compound, space group, case, theory, remark, result, measured
FeMn₂V₃, "P4/mmm, No. 123", -, DFT (PBEsol), -, magnetic moment 0.06 μB/atom, -
In₂Ca₂LiNaF₁₂, "P3, No. 143", -, PBEsol+D3(BJ), doubtful: it includes the strain energy of another functional's geometry, energy of mixing from NaCaInF6 and LiCaInF6 in the P3 structure 2.786 meV/atom, -
BiCaS₂Cl(100) surface, "C2/m, No. 12", 6.6 Å slab, r2SCAN meta-GGA, -, ionization potential 5.54 eV, -
AlSrSiH, "P3m1, No. 156", -, DFT (PBEsol), -, calculated band gap 0.42 eV, "band gap 0.63 eV (powder, optical absorption)"
Ag₂Au₇(0001) surface, "P-31m, No. 162", 14.2 Å slab, r2SCAN+D4+SOC, doubtful: it includes the strain energy of another functional's geometry, surface energy 1.08 J/m2, -
Ti₇HfN₄(010) surface, "Imm2, No. 44", 3.5 Å slab, HSE06 hybrid DFT, -, work function 3.74 eV, -
In₆CPN, "P-1, No. 2", -, DFT (PBEsol), -, formation energy 0.36 eV/atom, -
AgPtMo₅Nb, "Pmm2, No. 25", "Au dopant on an Ag site, 1-in-4 replacement", DFT (PBEsol), -, substitution energy -0.95 eV, -
InTi₅, -, "(010) slab, around 12 Å in thickness", DFT (PBEsol), -, lattice constant a 4.053 Å; lattice constant b 4.090 Å; mean distance to the nearest neighbour 2.816 Å; height between the outermost atoms 10.26 Å, -
TiAl₂SrO₆(100) surface, "C2/c, No. 15", 7.8 Å slab, AM05, -, ionization potential 6.79 eV, -
Pd₂FeO₆, -, "Pt dopant on a Pd site in a sheet, 1-in-8 replacement", r2SCAN meta-GGA, "doubtful: the cells may be in different spin or electronic states, so their differences needn't come from the stated change", density of states within about 0.4 eV of the Fermi level 0.258 states/eV per atom; spin polarisation near the Fermi level 19.00 %; net spin moment of the cell 14.8 μB; largest spin moment on one atom 3.473 μB, -
CsCl-type TiBe, -, "Zr dopant on a Ti site, 1-in-32 replacement", DFT-LDA, doubtful: it includes the strain energy of another functional's geometry, substitution energy 0.37 eV, -
wadsleyite-type Zn₂SiO₄, -, "Co dopant on a Zn site (site 2 of 3), 1-in-8 replacement", optB88-vdW, -, net spin moment of the cell 3 μB; largest spin moment on one atom 2.588 μB, -
In₂FeSe₄, "I-42m, No. 121", -, DFT (PBEsol), -, volume 26.7 Å³/atom, -
Y3Ag2In, P4/mmm, "(110) surface, 10.2 Å film", DFT (PBEsol), -, surface energy 1.10 J/m2, -
BaAuSn, -, "(100) film, about 10 Å thick (on the ordered crystal's own axes), with Pb for the outermost Sn", r2SCAN meta-GGA, -, calculated band gap 0.00 eV, -
Co₂SrN₂, "I4/mcm, No. 140", -, PBEsol+U, -, calculated band gap 0.00 eV, -
AuNiPdTi(100) surface, "I-4m2, No. 119", 9.6 Å slab, optB86b-vdW, doubtful: it includes the strain energy of another functional's geometry, surface energy 2.25 J/m2, -
Bi₂RuZr₆, "P31m, No. 157", "Sc dopant on a Zr site (13-fold site), 1-in-18 replacement", DFT-LDA, doubtful: it includes the strain energy of another functional's geometry, substitution energy -0.24 eV, -
BiZnSrF, "P4/nmm, No. 129", "Se dopant on a Bi site, 1-in-8 replacement", r2SCAN meta-GGA, doubtful, substitution energy -0.92 eV, -
HfSn₂F₈, "C2/m, No. 12", "two-dimensional structure, thickness 1 layer", WC, -, electron affinity 1.70 eV, -
HgBe₃Se₄, "P-43m, No. 215", -, DFT-LDA, -, energy of mixing from HgSe and BeSe in the F-43m structure 81.89 meV/atom, -
MnSbSe₂Br(010) surface, "Pnma, No. 62", 7.9 Å slab, DFT (PBEsol), not the ground state, ionization potential 4.97 eV, -
PtCo₂, -, "(001) slab, about 11 Å thick, with iron in place of the outermost cobalt", WC, doubtful, spin polarisation near the Fermi level -73.35 %, -